Simulation summary

Within PBEsol, orthorhombic beryllium silicon nitride (space group Pna2_1) (-2.4% uniaxial strain along [010]) is found to have an atomic volume of 8.2 Å³ per atom. Experiment gives unstrained BeSiN2 (Pna21) a volume of 8.36 Å³/atom (diffraction). Within HSE06+D3, C6H8O5 (space group P2/c) (at 3 GPa) is found to have an atomic volume of 7.4 Å³ per atom. Experimentally, C6H8O5 (P2/c) at ambient pressure has a volume of 8.54 Å³/atom (203 K, diffraction). Within r²SCAN, ordered In0.5Ga0.5Bi (space group I-42d) is found to have an atomic volume of 35.2 Å³ per atom. Within rVV10, C6H4INO (space group P2_1) is found to have an atomic volume of 12.4 Å³ per atom. Within HSE06, Ni2SeTeY7 (space group Imm2) (-0.5% uniaxial strain along [001]) is found to have an atomic volume of 25.6 Å³ per atom. HfCo3Si4 (hafnium cobalt silicide) (space group Pm) was studied in PET-OMat-S (machine-learned potential) (remark: doubtful: it relaxed to a cell whose proportions differ from the given one's by over 8%), where its atomic volume equals 13.6 Å³ per atom. Within LDA, La4Pt3Au (space group Pmm2) is found to have an atomic volume of 24.3 Å³ per atom. Within PBEsol, barium zincate (space group P3_121) is found to have an atomic volume of 16.5 Å³ per atom. As measured, it has a volume of 16.84 Å³/atom (diffraction). PtCu6 (space group R-3) was studied in PBEsol, where its atomic volume equals 11.9 Å³ per atom. ordered CrSCl0.5I0.5 (space group Pmm2) was studied in vdW-DF-C09, where its atomic volume equals 22.0 Å³ per atom. Within r²SCAN+D3(BJ), C24H15F6O8PS8 (space group P-1) is found to have an atomic volume of 11.2 Å³ per atom. Within PET-MAD-S 1.6 (machine-learned potential), ordered CdTe0.75Se0.25 (space group P-43m) (-1.6% biaxial strain in the (001) plane) is found to have an atomic volume of 33.3 Å³ per atom. V2CrTi intermetallic (space group P4/mmm) was studied in HISS, where its atomic volume equals 13.2 Å³ per atom. Sc4SnSe3 (scandium tin selenide) (space group Cmmm) was studied in PBEsol, where its atomic volume equals 20.9 Å³ per atom. Within PET-OMAD-S (machine-learned potential), Li7Mg5Ni4Ag2 intermetallic (space group Cm) is found to have an atomic volume of 14.8 Å³ per atom. Within AM05, ordered Fe3Ga0.5In0.5 (space group P4/mmm) is found to have an atomic volume of 12.4 Å³ per atom. ordered PbHgS1.5Te0.5 (space group Pmmm) was studied in TM, where its atomic volume equals 25.1 Å³ per atom. Within SCAN, RhAl2 intermetallic (space group I4/mmm) is found to have an atomic volume of 13.8 Å³ per atom. CV2 (space group P-3m1) (-2% biaxial strain in the (11-20) plane) was studied in PBEsol, where its atomic volume equals 10.3 Å³ per atom. When unstrained CV2 (Pbcn) is measured, the volume is 10.99 Å³/atom (diffraction). Within MACE-MPA-0 (machine-learned potential), LaY2Lu3O9 (lanthanum yttrium lutetium oxide) (space group Cm) is found to have an atomic volume of 13.9 Å³ per atom. Within TM, Sr2ZrPt3Sb4 (strontium zirconium platinum antimonide) (space group P-4m2) is found to have an atomic volume of 23.8 Å³ per atom. Within r²SCAN, Pr2PdZnO6 (praseodymium palladium zinc oxide) (space group R-3) is found to have an atomic volume of 12.1 Å³ per atom. Within PET-OMAD-S (machine-learned potential), CaZnSi (space group P63/mmc) is found to have an atomic volume of 20.4 Å³ per atom. Within rev-vdW-DF2, SnAu2H8 (tin gold hydride) (space group P-1) (-1.6% uniaxial strain along [100]) is found to have an atomic volume of 11.3 Å³ per atom.